{"compound": "hexagonal gallium(III) nitride", "system": "(11-20) biaxial strain, ε = +3%", "method": "PBEsol", "lowest optical phonon at the zone centre (negative if imaginary) [cm⁻¹]": 150.8}
{"compound": "SiPBr", "space_group": "#46", "method": "GW (G0W0 from PBE)", "theoretical band gap [eV]": 2.0}
{"compound": "Hf3ZrO8", "space_group": "Amm2", "system": "+1.12% shear strain between [010] and [100]", "method": "HSE06@PBE", "theoretical band gap [eV]": 6.4}
{"compound": "BaAl4", "space_group": "#139", "system": "ε_[001] = +0.75%, uniaxial", "method": "r2SCAN", "theoretical band gap [eV]": 0.0}
{"compound": "In3GaTe2Se2", "space_group": "#156", "method": "r2SCAN+D3(BJ)", "volume [Å³ per atom]": 31}
{"compound": "IrCu", "space_group": "#65", "method": "PBEsol", "density of states within about 0.2 eV of the Fermi level [states/eV per atom]": 1.055, "mean Fermi velocity [10⁵ m/s]": 3.875}
{"compound": "CaMgAsI", "space_group": "#25", "system": "(001) biaxial strain, ε = +1%", "method": "PBEsol", "volume [Å³ per atom]": 36}
{"compound": "KV4Ni3O12", "space_group": "#148", "method": "PBE+U", "volume [Å³ per atom]": 10}
{"compound": "NdNaOS", "space_group": "#129", "method": "PBEsol", "volume [Å³ per atom]": 18}
{"compound": "Sb2SiWO8", "space_group": "Pm", "method": "rev-vdW-DF2", "energy of formation [eV per atom]": -2.0}
{"compound": "CuPt-ordered InGaAs2", "system": "(0001) biaxial strain, ε = -1%", "method": "MACE-MPA-0 (machine-learned potential)", "remark": "without LO-TO splitting", "top optical phonon [cm⁻¹]": 241}
{"compound": "LaLuAl2O6", "space_group": "#123", "method": "LDA", "theoretical band gap [eV]": 3.1}
{"compound": "GeBi2Se2Te2", "space_group": "I-4m2", "method": "PBE", "volume [Å³ per atom]": 32}
{"compound": "LuAgS2", "space_group": "#141", "system": "(100) biaxial strain, ε = +1.6%", "method": "PBE", "mean electron mass [electron masses]": 0.26}
{"compound": "B20 CoGe", "space_group": "P213", "method": "vdW-DF", "remark": "without LO-TO splitting", "top optical phonon [cm⁻¹]": 288}
{"compound": "Sn5Ge3", "space_group": "P-43m", "system": "+1.2% biaxial strain in the (001) plane", "method": "LAK", "theoretical band gap [eV]": 0.0}
{"compound": "NiCd2ZnSe4", "space_group": "Pm", "method": "PBEsol", "net moment [μB per atom]": 0.2}
{"compound": "BaFe2P2O8", "space_group": "#2", "method": "PBE", "net moment [μB per atom]": 0.6}
{"compound": "K6TaNbSe16", "space_group": "#5", "system": "(001) biaxial strain, ε = -2%", "method": "SevenNet-0 (machine-learned potential)", "energy relative to the unstrained cell [meV/atom]": 0.605, "mean in-plane stress, positive in tension [GPa]": -0.161}
{"compound": "GaAl2N3", "space_group": "P63mc", "system": "+1.8% shear strain between [1-100] and [0001]", "method": "HSE06", "theoretical band gap [eV]": 4.3, "measured": "GaAl2N3 (alloy, P63mc): band gap = 4.87 eV (film, optical transmittance and reflectance)"}
{"compound": "NbRe5", "space_group": "#65", "method": "LDA", "volume [Å³ per atom]": 15}
{"compound": "TiSiC2", "space_group": "#8", "method": "B3LYP+D3(BJ)", "theoretical band gap [eV]": 2.2}
{"compound": "silicon dioxide (SiO2)", "space_group": "#141", "method": "rev-vdW-DF2", "mean electron mass [electron masses]": 0.42, "measured": "SiO2 (amorphous): electron mass = 0.5 m_e (film, tunnelling effective mass, thermally grown thin oxide, Fowler-Nordheim tunnelling)"}
{"compound": "In4AsN3", "space_group": "#8", "method": "PET-MAD-S 1.6 (machine-learned potential)", "energy of formation [eV per atom]": 0.0}